Computed values

[PBE+D3(BJ)] PbSiI6 (C2): CBM effective mass = 0.93 m_0
[MACE-MPA-0 (machine-learned potential)] ZrW4C5 (P-6m2, hexagonal): elastic modulus C44 = 143.5 GPa
[PET-OMat-S+D3(BJ) (machine-learned potential)] InAlSb2 (P3m1, trigonal): formation energy per atom = 0.0 eV/atom
[PET-OMAD-S (machine-learned potential)] MgZnSi2N4 (P2_1, monoclinic): cell volume per atom = 10 Å^3/atom
[PBE+U] Ba2Mn7F18 (P-1): formation energy per atom = -3.2 eV/atom
[DFT-PBEsol] GaAlN2 (R3m, rhombohedral), ordered R3m structure with 25% unlike-atom pairs: formation energy per atom = -1.0 eV/atom
[DFT-PBEsol] MgSiTa2O8 (P2, monoclinic): average of the 6 shortest interatomic distances from the Si site = 1.811 Å
[PET-MAD-S 1.6 (machine-learned potential)] YLiS2O8 (Amm2, orthorhombic), at a pressure of 10 GPa: cell volume per atom = 11 Å^3/atom
[DFT-r2SCAN] MoRu9 (P-6m2, hexagonal), biaxial ε∥ = -0.5%, (0001) plane: cell volume per atom = 14 Å^3/atom
[DFT-PBE] WVO4 (Pmn2_1, orthorhombic), biaxial ε∥ = -1.5%, (010) plane: net magnetization = 0.3 μB per atom
[DFT-r2SCAN] Pb3HfZr2Se9 (P3m1, trigonal), at a pressure of 1 GPa: cell volume per atom = 29 Å^3/atom
[DFT-PBEsol] brannerite-type MnV2O6 (C2/m): ρ = 4.316 g/cm^3, mean nearest-neighbor separation = 1.760 Å, lattice parameter along the a axis = 9.258 Å, b = 3.493 Å, unit-cell edge length c = 6.560 Å, interaxial angle β in the conventional cell = 113.5 deg; vs measured: a = 9.301, b = 3.532, c = 6.752 Å (powder XRD, on the paper's own axes)
[DFT-PBEsol] TiNbSi2 (Cmmm): N(E) within ~0.2 eV of EF = 0.535 states/eV per atom
[DFT-PBEsol] AuCu3Sn4 (P2/m, monoclinic), biaxial ε∥ = +0.5%, (001) plane: cell volume per atom = 19 Å^3/atom
[DFT-PBE] SiPN3 (Amm2, orthorhombic): mh* (harmonic average over directions) = 0.757 m_0
[LAK] K4AgAuBi2 (C2/m, monoclinic), ε_biax = +1% in the (100) plane, all other strains zero: computed energy gap = 1.1 eV
[DFT (LDA)] Sn2SSe3 (P-3m1, trigonal): mh* (harmonic average over directions) = 0.540 m_0
[DFT-PBEsol] AuScZn2 (Fm-3m, cubic): formation energy per atom = -0.5 eV/atom
[DFT-PBE] VMn2Tl (Fm-3m, cubic) (remark: doubtful): net magnetization = 1.0 μB per atom
[DFT-PBEsol] Er3TlC (Pm-3m), on the lattice of Sc3TlC: mean nearest-neighbor separation = 2.438 Å, average of the 2 shortest interatomic distances from the Er site = 2.251 Å
[DFT-PBE] Pd2PtCo3O6 (C2/m, monoclinic): min. Pt–1NN distance = 2.003 Å, first-shell Pt bond distance (max.) = 2.003 Å
[SevenNet-0 (machine-learned potential)] CdI2, ultrathin sheet, in-plane strain: +1.5%, biaxial (remark: without LO-TO splitting): ω_max(Γ) = 113 cm⁻¹
[DFT-PBEsol] fluorite-type CoSi2 (Fm-3m, cubic), biaxial ε∥ = -0.75%, (110) plane: cell volume per atom = 12 Å^3/atom; vs measured: unstrained CoSi2 (Fm-3m): volume 12.87 Å³/atom (diffraction)
[r2SCAN+rVV10] Bi2S3, ultrathin sheet: valence band maximum below the vacuum level = 6.7 eV
[DFT-PBEsol] Pt2ZrTiS8, sheet, on the lattice of Hf2ZrTiS8 (remark: doubtful): CBM effective mass = 0.83 m_0
[DFT-PBE] ZrPtAs2Cl2 (P2/m, monoclinic), at a pressure of 3 GPa: N(E) within ~0.2 eV of EF = 0.388 states/eV per atom
[DFT-PBEsol] SrCd3F8 (Pm-3m, cubic), at a pressure of 4 GPa: frequency of the lowest Γ-point optical mode (negative values denote imaginary frequencies) = 91.22 cm⁻¹, one-third of the trace of the high-frequency dielectric tensor = 2.708, mean long-wavelength refractive index = 1.645, refractive index difference ne − no = 0.000
[PET-OMat-S (machine-learned potential)] FeCo4 (C2/m, monoclinic), +3% uniaxial deformation along [100]: cell volume per atom = 11 Å^3/atom
[SCAN] TaWTe4 (P-6m2, hexagonal): computed energy gap = 0.0 eV
[DFT-HSE06] ScBiSb2Se2Te4, sheet, +3% uniaxial strain along a shortest lattice vector: computed minimum direct energy gap = 1.579 eV
[DFT (LDA)] spinel CdAl2O4, -1.6% uniaxial deformation along [001] (remark: doubtful): mh* (harmonic average over directions) = 0.725 m_0
[MACE-MPA-0+D3(BJ) (machine-learned potential)] HfSeTe (P2/m), +2.4% uniaxial strain along [100], other dimensions held: frequency of the lowest Γ-point optical mode (negative values denote imaginary frequencies) = 51.72 cm⁻¹